r2SCAN+U gives monoclinic Ti₁₅GaO₃₂ (Pm) (remark: the magnetic order is undecided) a largest atom-resolved magnetic moment of 0.62 Bohr magnetons, a magnetization of 0.02 T and an energy gain of the FM state over the most stable alternative spin configuration of 0.0 meV per magnetic atom. r2SCAN+rVV10 predicts that trigonal Sc₂CoMgSbI₄ (P3m1) has a total magnetic moment per atom of 0.00 Bohr magnetons per atom. r²SCAN gives tetragonal Re₂Ti (I4/mmm) a total magnetic moment per atom of 0.00 Bohr magnetons per atom. r²SCAN predicts that monoclinic Lu₂Ge₂O₇ (C2/m) (spin polarisation off) has a volume of 13.6 Å^3/atom. In experiments on Lu2Ge2O7 (P41212), the volume is 12.57 Å³/atom (diffraction). the study of a defect (r2SCAN, against HSE06's band edges, with one trapped carrier's self-interaction removed) predicts that an In atom occupying a Cd lattice site in orthorhombic Cd₂MgTe₃ (Imm2) has a defect formation energy at mid-gap under the most favorable growth conditions of 0.04 eV. r²SCAN predicts that orthorhombic PbO (Pnma) has a formation energy per atom of -1.20 eV atom⁻¹. Experimentally, PbO (phase not stated) has a formation enthalpy of -217.32 kJ/mol, or -1.1262 eV/atom (298.15 K). HSE06 gives monoclinic CaSr₂Li₂Na₂Si₂N₆ (Cm) a computed E_g^dir of 3.46 eV and a computed band-gap energy (incl. SOC) of 3.24 eV. RPBE predicts that triclinic AgPd₁₄CsBS₂ (P1) (remark: on (001)) has a DFT-RPBE potential of zero charge (pzc) of -1.78 V and an EDL capacitance calculated with the RPBE functional of 10.4 μF/cm². r²SCAN gives Zr6Al4N3 (Cmcm) a G of 97 GPa and a modulus of elasticity of 240 GPa. r²SCAN predicts that rhombohedral BiBaO₃ (R3) has a mass density of 7.21 g cm⁻³, an energy relative to competing phases of 91 meV per atom and a cohesive energy per atom of 4.47 eV atom⁻¹. Measurements on BiBaO3 (orthorhombic) find a density of 7.88 g/cm³. r²SCAN predicts that the (112̄4) hexagonal NiLiGe surface (P6₃/mmc) (spin polarisation off) has an E_vac − E_F of 3.85 eV. r²SCAN gives cubic BiPb₃Te₄ (Pm3̄m) (remark: the magnetic order is undecided) a total magnetic moment per atom of 0.01 Bohr magnetons per atom. r²SCAN gives tetragonal Y₂SrGe₄O₁₂ (P4/nbm) a mass density of 4.69 g cm⁻³, an energy relative to competing phases of 41 meV per atom and a cohesive energy per atom of 5.70 eV atom⁻¹. r²SCAN predicts that the (101̄) monoclinic WHfZn₂Mg₂La₂O₁₂ surface (P2/c) has an E_surf of 1.23 J/m². HSE06 predicts that orthorhombic AcLaO₂Te (Cmcm) has a volume of 23.4 Å^3/atom. HSE06 gives 2H-CuYO₂ a minimum direct CB1–CB2 splitting near the CBM (HSE06, up to 5 eV) of 0.49 eV.